compound & space group & case & experimental value & functional & remark & result \\
\hline
orthorhombic TaWV$_{2}$S$_{8}$ & Pmm2, #25 & biaxially strained by +2.4% in the (010) plane & - & HSEsol & - & net magnetization 0.24 μB per atom \\
monoclinic Sn & C2/m, #12 & - & Sn (Fd-3m): band gap 0 eV (at an unstated temperature) & optB86b-vdW & - & calculated band gap E$_{g}$ 0.00 eV \\
tetragonal Cs$_{2}$IrClBr$_{5}$ & I4mm, #107 & - & - & HSE12s & - & atomic volume 35.4 A^3/atom \\
AuBa$_{2}$N & R3m & - & - & r2SCAN meta-GGA & - & atomic volume 28.1 A^3/atom \\
monoclinic AgAuS & P2$_{1}$/m, #11 & biaxially strained by -1% in the (100) plane & - & r2SCAN+D3(BJ) & - & ΔE vs. the undeformed cell 0.972 meV/atom; mean biaxial stress (tension positive) -0.729 GPa \\
tetragonal Ca$_{3}$Cu$_{2}$Ga & P4/mmm, #123 & - & - & r2SCAN meta-GGA & - & bulk modulus B 42 GPa \\
rhombohedral Ca$_{4}$N$_{2}$ClI & R$\bar{3}$m, #166 & - & - & r2SCAN+D4 & - & atomic volume 20.6 A^3/atom \\
monoclinic CdZnAl$_{2}$In$_{2}$O$_{8}$ & Cm, #8 & - & - & r2SCAN meta-GGA & - & atomic volume 11.7 A^3/atom \\
tetragonal Nb$_{3}$Ru$_{4}$Ag & I4/mmm, #139 & - & - & HSE06 hybrid DFT & without LO-TO splitting & highest Γ-point phonon frequency 276 cm^-1 \\
rhombohedral ordered Si$_{0.5}$Ge$_{0.1}$Sn$_{0.4}$ & R3m, #160 & under 1 GPa & - & HSE06 hybrid DFT & doubtful & calculated minimum direct energy gap 0.277 eV \\
orthorhombic Ti$_{3}$Ni$_{2}$PdGe$_{3}$ & Amm2, #38 & - & - & DFT (PBEsol) & - & average DOS within approximately ±0.4 eV of the Fermi level 0.686 states/eV per atom; Hill shear modulus 81.81 GPa; Hill Young's modulus E$_{H}$ 212.0 GPa; max. Γ phonon freq. (computed cell) 300.0 cm^-1; alloy formation enthalpy from the P$\bar{6}$2m parent compounds TiPdGe and TiNiGe 3.762 meV/atom; Poisson's ratio (Voigt–Reuss–Hill average) 0.296 \\
tetragonal Sr$_{2}$PtAgN & P4/mmm, #123 & - & - & HSE03 & - & atomic volume 22.8 A^3/atom \\